Calculated properties

Calculations on tetragonal Ag2MgGeSe4 (No. 82) (pair: Ag Mg) with PET-MAD, in a cluster expansion on structures that the potential relaxed and DFT didn't yield a critical temperature for disordering predicted by a machine-learned interatomic potential's cluster expansion of 680 K, a temperature for complete loss of chemical long-range order from an MLIP cluster expansion (CE) of 2280 K, a fraction of antisite defects at 1000 K (ML potential cluster expansion) of 54.3 % and an ordering energy from an MLIP-based cluster expansion of 23 meV/atom. Calculations on an aluminum interstitial in Ti2SiC MAX phase with r²SCAN (remark: sensitive to the k-mesh, with the framework broken) yield an interstitial aluminum binding energy of -1.29 eV. With RPBE, we obtain for the (11-20) surface of Fe7Co2 (P-3m1) a DFT-RPBE adsorption energy E_ads of O of -0.636 eV. With r2SCAN+U, scaled to measurement, we obtain for orthorhombic magnesium metasilicate (No. 61) an E_em(Mn²⁺) from r²SCAN+U of 1.85 eV. With r²SCAN, we obtain for tetragonal LaBi2O4I (No. 123) a net magnetization of 0.00 μB per atom. With r²SCAN, we obtain for a (110)-oriented tetragonal TiGeO4 surface (No. 113) a valence band maximum below the vacuum level of 7.99 eV. With r2SCAN+rVV10, with faces that a learned potential relaxed and DFT didn't, we obtain for cubic Gd3YO6 (No. 206) a 5 nm particle formation energy from slabs optimized with a machine learning potential rather than DFT of -3.658 eV atom⁻¹. With r²SCAN, we obtain for the (10-10) surface of Ti3Ir2In3 (P-62m) a work function of 4.24 eV. With r²SCAN, we obtain for orthorhombic Cr2SiB2 (No. 65) a net magnetization of 0.00 μB per atom. With HSE06, we obtain for rhombohedral KPt2Se3 (No. 166) a calculated minimum direct band gap of 1.56 eV and a calculated SOC-corrected band gap of 1.44 eV. With rev-vdW-DF2, we obtain for Ca2SeI2 (R-3m) a volume of 33.5 A^3/atom. Calculations on hexagonal ScAuAl (No. 190) with r2SCAN+rVV10 yield a crystallographic density D_x of 8.17 g/cc, an energy relative to competing phases of -92 meV/atom, a cohesive energy E_c of 4.72 eV atom⁻¹ and a total density of states (TDOS) at E_F of 0.40 per eV per atom. With r²SCAN, we obtain for triclinic CrSi23O48 (No. 1) a crystallographic density D_x of 1.44 g/cc, an energy relative to competing phases of 43 meV/atom and a cohesive energy E_c of 6.38 eV atom⁻¹. With r²SCAN, we obtain for a (141)-oriented tetragonal Mn12Ge5 surface (No. 87) (slab: large) a r2SCAN-calculated hydrogen adsorption energy ΔE_H of -0.73 eV, a r2SCAN-calculated nitrogen adsorption energy ΔE_N of -0.86 eV and a hydrogen adsorption energy minus nitrogen adsorption energy with the r2SCAN meta-GGA functional of 0.129 eV. With r²SCAN, we obtain for a (100)-oriented face-centered cubic metallic lead surface an E_surf of 0.31 J/m². In experiments on Pb (Fm-3m), the mean surface energy is 0.56 J/m² (generally measured just below the melting point). Calculations on Ca3Pt3Ga (Cmcm) with r²SCAN yield a B_0 of 78 GPa. Calculations on hexagonal Zr2NiAs2 (No. 194) with r²SCAN yield a net magnetization of 0.00 μB per atom. With the study of adsorption in HSE06 (starting from r2SCAN's structures), we obtain for a (10-12)-oriented trigonal BaSr2O3 surface (No. 164) a HSE06-calculated fluorine adsorption energy ΔE_F of 0.50 eV. Calculations on monoclinic Zn3Al2S6 (No. 5) with HSE06 yield a calculated minimum direct band gap of 3.73 eV, a crystallographic density D_x of 3.24 g/cc and an energy relative to competing phases of 26 meV/atom. Calculations on a (111)-oriented cubic gallium(III) oxide surface (No. 206) with r²SCAN yield an E_surf of 0.96 J/m². With HSE06, we obtain for wurtz-stannite Li2CdSiS4 a calculated minimum direct band gap of 3.90 eV and a calculated SOC-corrected band gap of 3.88 eV. When it is measured, the band gap is 3.76 eV and the band gap is 3.76 eV (orthorhombic). Calculations on the (010) surface of Zr4ON3 (Cmmm) with r²SCAN yield an E_surf of 1.58 J/m². With r²SCAN, we obtain for monoclinic LiPa3O8 (No. 5) a net magnetization of 0.00 μB per atom. Calculations on orthorhombic Ag7CuCr8Hf8S32 (No. 42) with HSE06 yield a volume of 20.4 A^3/atom. Calculations on a (121)-oriented orthorhombic Pt31WS32 surface (No. 44) with r²SCAN (remark: may be polar) yield an E_surf of 1.14 J/m². Calculations on TiIr3Al2 (P-3m1) with r²SCAN yield a ΔE_f of -1.01 eV atom⁻¹. Calculations on orthorhombic silver thiogallate (No. 33) with HSE06 yield a calculated E_gap of 2.38 eV. As measured, AgGaS2 (Pna21) has a band gap of 2.7 eV (nanostructure, 295 K, optical absorption). Calculations on orthorhombic CdAsP (No. 33) (carriers: holes) with HSE06 with spin-orbit coupling where it matters, averaged at 300 K, over all directions yield a ⟨m_h*⟩ (HSE06) of 0.48 mₑ. Calculations on o-zirconium ruthenium phosphide with r2SCAN+rVV10 yield a B_0 of 226 GPa. With HSE06, we obtain for MgSn2O5 (Cmcm) an electron complexity factor (HSE06) of 1, a HSE06 electron effective mass along the lightest direction of 0.30 mₑ, an effective mass m* of electrons along the axis of largest mass from the HSE06 hybrid functional of 0.33 mₑ, a minimum vertical separation between the two lowest conduction bands near the CBM (HSE06) of 2.04 eV, an assured HSE06 conduction-band complexity factor of 1 and an assured m*_DOS,e (HSE06) of 0.30 mₑ. With r2SCAN+rVV10, we obtain for a (021)-oriented orthorhombic Hf4O surface (No. 64) an E_surf of 2.40 J/m². With HSEsol, we obtain for triclinic BaCd3Zn8Te12 (No. 1) a calculated E_gap of 1.66 eV.